Ti5W3In2 [#166]
functional: r²SCAN
volume: 16.9 Å³ per atom

caesium hexachloromolybdate(IV) (Cs2MoCl6) [#225]
functional: r²SCAN+U+rVV10
volume: 29.4 Å³ per atom
measured: volume 29.58 Å³/atom (293 K, diffraction)

BaY2TiO6 [#62]
functional: r²SCAN
volume: 14.9 Å³ per atom

SiNCl [#29]
functional: r²SCAN
volume: 18.1 Å³ per atom